First-principles data

* monoclinic Fe2Zn [C2/m, #12]: DFT (r2SCAN) mean atomic volume 12.4 Å3/atom
* Ba3Ca2Ge3 [Cmcm]: DFT (r2SCAN) mean atomic volume 33.9 Å3/atom
* zinc-blende scandium phosphide: HSE06+D3 mean atomic volume 24.9 Å3/atom [measured: ScP (Fm-3m): volume 18.74 Å³/atom (diffraction)]
* CoVO4 [C2/m]: r2SCAN+U mean atomic volume 10.9 Å3/atom
* SrSc3InO2 [P4/nmm]: DFT (r2SCAN) mean atomic volume 19.2 Å3/atom
* rhombohedral FeAu6HgBi4Sb12 [R-3, #148]: DFT (r2SCAN) mean atomic volume 26.2 Å3/atom
* trigonal RbPuCl6 [P-31c, #163]: r2SCAN+U mean atomic volume 34.0 Å3/atom
* cubic La4NiAl [F-43m, #216]: DFT (r2SCAN) mean atomic volume 28.6 Å3/atom
* NaAg3HfTe4 [P-43m]: DFT (r2SCAN) mean atomic volume 32.6 Å3/atom
* cubic KMgBO3 [P2_13, #198]: DFT (r2SCAN) mean atomic volume 13.1 Å3/atom [measured: volume 13.30 Å³/atom (295 K, diffraction)]
* orthorhombic Zn2PCl [Pna2_1, #33]: hybrid DFT (HSE06) mean atomic volume 22.8 Å3/atom
* cubic TiWCo6 [Fm-3m, #225]: DFT (r2SCAN) mean atomic volume 11.3 Å3/atom